{"compound": "orthorhombic PdNiSn2", "space_group": "Pmn2_1", "method": "MACE-MPA-0 (machine-learned potential)", "Hill-averaged shear modulus G_H [GPa]": 29.01, "isotropic Young's modulus in the Voigt–Reuss–Hill (VRH) scheme [GPa]": 78.11}
{"compound": "Ba2HfZrO6", "space_group": "P4/mmm", "method": "r2SCAN", "m_e* [m_e]": 0.51}
{"compound": "zinc-blende ZnS", "space_group": "F-43m", "method": "PET-MAD-S 1.6 (machine-learned potential)", "bulk elastic modulus [GPa]": 75, "experiment": "bulk modulus = 76.5 GPa (sphalerite)"}
{"compound": "orthorhombic ZrWO5", "space_group": "Pmn2_1", "method": "MACE-MPA-0 (machine-learned potential)", "volume per atom [Å3/atom]": 15.1}
{"compound": "trigonal InAlP2", "space_group": "P3m1", "method": "PBEsol", "lowest zone-center optical phonon frequency (negative if imaginary) [cm-1]": 71.78, "mean high-frequency relative permittivity": 9.374, "directionally averaged long-wavelength refractive index": 3.062, "experiment": "InAlP2 (alloy, F-43m): refractive index = 2.9251 (film, at 1735.21 nm, spectroscopic ellipsometry at 1.735 µm)"}
{"compound": "monoclinic P3Sb", "space_group": "Pm", "method": "LDA", "remark": "doubtful", "mean magnitude of the group velocity on the Fermi surface [10⁵ m/s]": 4.846}
{"compound": "Ti2Zr2MoC5", "space_group": "R3m", "system": "-1.5% biaxial strain in the (0001) plane", "method": "PBEsol", "mean density of states in a window of roughly ±0.2 eV centred on E_F [states/eV per atom]": 0.235, "E(ε) − E(0) [meV atom⁻¹]": 8.780, "average in-plane stress (σ_xx + σ_yy)/2 (tensile > 0) [GPa]": -8.629}
{"compound": "trigonal Si2CGe", "space_group": "P3m1", "system": "uniaxial strain ∥ [0001]: -1.5%", "method": "GFN1-xTB (tight binding)", "volume per atom [Å3/atom]": 16.4}
{"compound": "Na2TlBC2", "space_group": "P-6m2", "method": "PBEsol", "ΔE_f [eV atom⁻¹]": 1.19}
{"compound": "trigonal HgCd3S2Se2", "space_group": "P3m1", "system": "+2% biaxial strain parallel to (0001)", "method": "Stillinger-Weber (force field)", "E(ε) − E(0) [meV atom⁻¹]": 7.660, "average in-plane stress (σ_xx + σ_yy)/2 (tensile > 0) [GPa]": 2.275}
{"compound": "Sc4In3N7", "space_group": "C2/m", "method": "r2SCAN", "ΔE_f [eV atom⁻¹]": -1.20}
{"compound": "Cr3GaP", "space_group": "P-421m", "method": "PBEsol", "volume per atom [Å3/atom]": 13.3}
{"compound": "monoclinic SnGeS2Te2", "space_group": "Pm", "method": "LDA", "mean density of states in a window of roughly ±0.2 eV centred on E_F [states/eV per atom]": 0.395}
{"compound": "trigonal GaAl2B3As6", "space_group": "P3m1", "method": "r2SCAN", "remark": "doubtful: the result may have an error that comes from the set-up or the analysis", "As-site bond distance averaged over the first neighbor shell [Å]": 2.259}
{"compound": "rhombohedral CdGeP2", "space_group": "R3m", "system": "-3% biaxial strain parallel to (0001)", "method": "PBEsol", "cell parameter a [Å]": 3.890, "unit cell dimension c [Å]": 20.06, "calculated density [g/cc]": 4.679, "mean NN distance [Å]": 2.340, "shortest Ge–neighbor distance in the first coordination shell [Å]": 2.242, "distance from germanium to the furthest atom in its first coordination sphere [Å]": 2.436, "experiment": "unstrained CdGeP2 (chalcopyrite, I-42d): density = 4.48 g/cm³"}
{"compound": "trigonal La2YAl3O9", "space_group": "P-3m1", "system": "uniaxial strain ∥ [11-20]: +1.6%", "method": "PBE0@PBE", "computed E_gap [eV]": 5.52}
{"compound": "orthorhombic SnGeO4", "space_group": "Cmmm", "system": "uniaxial strain ∥ [010]: -0.75%", "method": "r2SCAN", "volume per atom [Å3/atom]": 10.7}
{"compound": "trigonal W3RuCN3", "space_group": "P3m1", "method": "PBEsol", "calculated density [g/cc]": 14.53, "mean NN distance [Å]": 2.103, "cell parameter a [Å]": 2.852, "unit cell dimension c [Å]": 11.46, "average of the 6 shortest interatomic distances from the W site [Å]": 2.170}
{"compound": "B1 InN", "method": "PET-OMat-S (machine-learned potential)", "polycrystalline longitudinal elastic wave velocity v_l [km s⁻¹]": 5.758, "transverse wave speed c_T in a polycrystalline solid [km s⁻¹]": 3.326, "θ_D^el [K]": 466.4, "experiment": "InN (wurtzite, P63mc): Debye temperature = 660 K (calorimetric, calorimetry)"}
{"compound": "In6PAs4Sb", "space_group": "P3m1", "system": "+2.4% uniaxial strain along [0001], other dimensions held", "method": "PBE", "mean NN distance [Å]": 2.694, "shortest As–neighbor distance in the first coordination shell [Å]": 2.700, "distance from arsenic to the furthest atom in its first coordination sphere [Å]": 2.725}
{"compound": "rhombohedral CuZn6O7", "space_group": "R3m", "method": "MACE-MPA-0 (machine-learned potential)", "ΔE_f [eV atom⁻¹]": -1.41}
{"compound": "LiAlO2", "space_group": "P4mm", "method": "HSE06", "computed E_gap [eV]": 2.42}
{"compound": "Mg2PtPb", "space_group": "P63/mmc", "system": "at 2 GPa", "method": "WC", "volume per atom [Å3/atom]": 20.3}
{"compound": "CdZnSnO4", "space_group": "Pmma", "method": "PBE", "remark": "without LO-TO splitting", "highest Γ-point phonon frequency [cm-1]": 647}